First-principles data

| compound | space group | case | method | remark | magnetic moment [μB per atom] | measured |
|---|---|---|---|---|---|---|
| quaternary Heusler SnCoRhMn | - | - | DFT (PBEsol) | - | 1.25 | saturation moment per atom 1.208 μB (5 K, SQUID magnetometry) |
| Pt₃Co (110) | Pmmm, no. 47 | 8.8 Å thin film | DFT (LDA) | - | 0.70 | - |
| PuBr3-type neodymium(III) bromide | - | two-dimensional crystal, 1 ML | rVV10+SOC | - | 0.74 | - |
| BaVS₃ (barium vanadium sulfide) | - | (110) slab, approximately 11 Å thick, with O on the outermost S sites | hybrid DFT (HSE06) | - | 0.20 | - |
| ErSeO₃Cl (010) | Pnma, no. 62 | 10.4 Å thin film | hybrid DFT (HSE06) | - | 0.50 | - |
| VPd3 | Pm-3m | (111) surface, 8.9 Å film | DFT (LDA) | - | 0.27 | - |
| Al₄Pu (100) | Imma, no. 74 | 4.4 Å thin film | r2SCAN+SOC | not the ground state | 1.20 | - |
| rock salt chromium mononitride | - | - | TM | not the ground state | 1.37 | - |
| AlGa₂Mn₃ (100) | Cmmm, no. 65 | 7.6 Å thin film | DFT (LDA) | - | 1.43 | - |
| Al₄Co₃ (101̄1) | R3̄m, no. 166 | 3.4 Å thin film | hybrid DFT (HSE06) | - | 0.61 | - |
| CuGdO₂ | - | (112̄0) slab, around 7 Å in thickness, indices relative to the ordered structure's axes, outermost Gd exchanged for La | hybrid DFT (HSE06) | - | 0.88 | - |
| SnMnSb₂O₈ (010) | Cmmm, no. 65 | 6.8 Å thin film | DFT (r2SCAN) | not the ground state | 0.41 | - |